Computed values

compound & symmetry & method & cell volume per atom [Å³ per atom] & experimental value \\
\hline
CsCaHClF & Pmmm & HISS & 24.0 & - \\
Ba4Bi2S & C2/m & DFT-PBEsol & 39.1 & - \\
BaPbI & R-3m & r2SCAN+D3(BJ) & 43.8 & - \\
Ag4TeO5 & I4/m & PET-OMAD-S (machine-learned potential) & 13.6 & - \\
Sr3PdCu & P21/m & DFT-r2SCAN & 33.4 & - \\
Mg5VO6 & C2/m & DFT-PBEsol & 9.4 & - \\
Ca6SeTeS4 & C2 & DFT-r2SCAN & 25.2 & - \\
Hf2PdP2 & P63/mmc & DFT-r2SCAN & 16.9 & - \\
WInO4 & C2/m & DFT-r2SCAN & 12.0 & - \\
Zn4S3Te & Cm & SevenNet-0 (machine-learned potential) & 22.4 & - \\
BaCaCoNaN & Imma & SevenNet-0 (machine-learned potential) & 23.1 & - \\
Nb3ZnMgIn & I4/mmm & DFT-r2SCAN & 17.9 & - \\
CoCu3Al4 & P4/mmm & r2SCAN+rVV10 & 12.4 & - \\
magnesium titanate perovskite & Pnma & DFT-PBEsol & 9.8 & MgTiO3 (R-3): volume = 10.25 Å³/atom (diffraction) \\
HfTiCrSi2 & Cmmm & SG4 & 14.8 & - \\
Fe3Al2Si & P63/mmc & DFT-PBEsol & 12.0 & - \\